Computed values

crystal; space group; case; method; result; experimental value
Mg2LuBiO6; R3; -; HSE06; mean atomic volume 12 Å³ per atom; -
PbHSeBr; P63mc; -; SevenNet-l3i5 (machine-learned potential); mean atomic volume 30 Å³ per atom; -
RbAgSiCl6; P312; external pressure of 1 GPa; HSE06; "computed minimum direct band gap 4.333 eV; median photon energy of the optical transitions 11.09 eV"; -
C2H8N2; P21/c; external pressure of 2 GPa; HSE06+D3; "lattice constant a 4.785 angstrom; b-axis length 4.895 angstrom; lattice parameter c 6.826 angstrom; ρ_calc 1.323 g/cm^3; mean distance to the closest neighbouring atom 1.055 angstrom; min. C–1NN distance 1.092 angstrom"; C2H8N2 (P21/c): a = 5.065, b = 7.181, c = 5.508 Å (224 K, X-ray diffraction, on the paper's own axes)
GeCu3O4; Pc; -; PBEsol; computed E_gap 0.0 eV; -
TaTiCo6; Pmm2; biaxially strained by -1% in the (001) plane; PBEsol; "density of states within about 0.2 eV of the Fermi energy 1.135 states/eV per atom; spin polarization ratio near the Fermi energy -46.18 %; largest on-site spin moment 0.981 μ_B; elastic strain energy 2.910 meV/atom; mean biaxial stress (tension positive) -4.060 GPa"; -
LaBiCu2O4; P-3m1; in the unit cell of LaYCu2O4; PBEsol; elastic constant C44 0.22 GPa; -
CaYSe2; P4/mmm; -; MS0; E_f -2.0 eV/atom; -
CuAg2O; C2/m; -; LDA; density of states within about 0.2 eV of the Fermi energy 0.269 states/eV per atom; -
BaCo2Si; P63/mmc; (0001)-plane biaxial strain: -3.6%, cell clamped out of plane; LDA; total magnetic moment per atom 0.0 μB per atom; -
Cd2HgZnS4; Pm; -3% biaxial strain in the (001) plane; HSE06@PBE; computed minimum direct band gap 1.712 eV; -
HgBrI; Cmc21; external pressure of 4 GPa; LDA; "lowest photon energy hν with α ≥ 10 μm⁻¹ 2.054 eV; reflectivity at 589 nm 35.36 %; refractive index at a wavelength of 589 nm 3.840; extinction coefficient at 589 nm 0.581; refractive index at a wavelength of 193 nm 1.970; extinction coefficient at 193 nm 1.514"; -
BiTeF; P3m1; -; RPA@r²SCAN; E_f -1.1 eV/atom; -
K2SrPbSn2O7; P3; -; LDA; E_f -1.8 eV/atom; -
Ni9GeSb2; P4/mmm; -; PET-OMat-S (machine-learned potential); E_f -0.2 eV/atom; -
Be2Mg3Se2Te3; R3m; (0001)-plane biaxial strain: +2%, cell clamped out of plane; HSE06; "mean distance to the closest neighbouring atom 2.528 angstrom; min. Te–1NN distance 2.425 angstrom; longest Te bond length in the first coordination shell 2.812 angstrom"; -